Calculated properties

HSE06+D3(BJ) predicts that rhombohedral ZrTeHI (R3m, No. 160) has a CBM effective mass of 0.63 m_e.
DFT-LDA predicts that rhombohedral CdBr2 (R-3m, No. 166) has a CBM effective mass of 0.22 m_e.
SCAN gives monoclinic Al2MgSeS3 (Cm, No. 8) a CBM effective mass of 0.38 m_e.
GGA-PBEsol predicts that monoclinic Cu3Bi2YO6 (C2/m, No. 12) has a CBM effective mass of 1.71 m_e.
MS1 gives trigonal Ba3As2O2Se6 (P-3m1, No. 164) a CBM effective mass of 0.34 m_e.
r2SCAN meta-GGA gives InAl3P3As (Pm) a CBM effective mass of 0.40 m_e.
r²SCAN+D3(BJ) predicts that an ultrathin sheet of monoclinic ZrHfS2Se2 (C2/m, No. 12) (2 layers) (remark: doubtful: the result may have an error that comes from the set-up or the analysis) has a CBM effective mass of 0.47 m_e.
r2SCAN meta-GGA gives monoclinic Al3Ga2BSb4As2 (Cm, No. 8) a CBM effective mass of 0.18 m_e.
r2SCAN meta-GGA predicts that cubic PbCsBr3 has a CBM effective mass of 0.23 m_e.
r2SCAN meta-GGA gives LaAgMoWO8 (I-4) a CBM effective mass of 2.05 m_e.
HLE16 predicts that orthorhombic NiPt2Cs2Se4 (Fmmm, No. 69) has a CBM effective mass of 2.39 m_e.
vdW-DF3-opt1 predicts that rhombohedral ZrS2 (R-3m, No. 166) has a CBM effective mass of 0.43 m_e.
r²SCAN+rVV10 predicts that triclinic Pb2SrO2BrCl (P-1, No. 2) has a CBM effective mass of 0.54 m_e.
GGA-PBEsol predicts that orthorhombic ordered AlP0.2As0.8 (Imm2, No. 44) (remark: doubtful) has a CBM effective mass of 0.31 m_e.
mBEEF predicts that monoclinic Sc2YH3I6 (Cm, No. 8) (remark: doubtful) has a CBM effective mass of 1.48 m_e.
r2SCAN meta-GGA gives monoclinic Fr6H2BrF3 (Cm, No. 8) a CBM effective mass of 0.42 m_e.
r2SCAN meta-GGA gives monoclinic Zn4SbPN6 (Cm, No. 8) a CBM effective mass of 0.23 m_e.
TASK gives AuAlSe2 (I-42d) a CBM effective mass of 0.15 m_e.
r²SCAN+D4 predicts that Cs2TeCl4Br2 (I4/mmm) has a CBM effective mass of 0.56 m_e.
r2SCAN meta-GGA gives Rb3TiCl6 (R-3) (remark: doubtful) a CBM effective mass of 5.55 m_e.
HSE06+D3 predicts that an ultrathin sheet of monoclinic GaAgP2S6 (C2, No. 5) (2 layers) has a CBM effective mass of 0.40 m_e.
SCAN+rVV10 gives orthorhombic Ag2RbCl3 (Immm, No. 71) a CBM effective mass of 0.37 m_e.
r²SCAN+D3(BJ) gives monoclinic BiBaSbO4 (C2/m, No. 12) a CBM effective mass of 2.18 m_e.
GGA-PBEsol predicts that YScIn4N6 (C2/m) has a CBM effective mass of 0.11 m_e.
GGA-PBEsol gives orthorhombic RbCs3Br4F4 (Amm2, No. 38) a CBM effective mass of 1.23 m_e.
vdW-DF2 predicts that trigonal K6O2Se (P-31m, No. 162) has a CBM effective mass of 0.32 m_e.
GGA-PBEsol predicts that rhombohedral TiSrO3 (R3m, No. 160) has a CBM effective mass of 0.61 m_e. Experiment gives TiSrO3 (Pm-3m) an electron mass of 1.5 mₑ (a cyclotron mass, at a low temperature, by quantum oscillations, on electron-doped single crystals).
r²SCAN+D3(BJ) gives monoclinic Bi3InSSeTe4 (Cm, No. 8) a CBM effective mass of 0.28 m_e.
rev-vdW-DF2 predicts that monoclinic BiSbSTe2 (Cm, No. 8) has a CBM effective mass of 0.18 m_e.
HSE06 hybrid DFT gives tetragonal GaIr2Nb2Sb (I-42d, No. 122) (remark: doubtful) a CBM effective mass of 0.28 m_e.
r2SCAN meta-GGA gives monoclinic HgZnSSe (Cc, No. 9) a CBM effective mass of 0.08 m_e.
LAK gives cubic Pb4Rh4Ti3HfLi4 (P-43m, No. 215) a CBM effective mass of 4.49 m_e.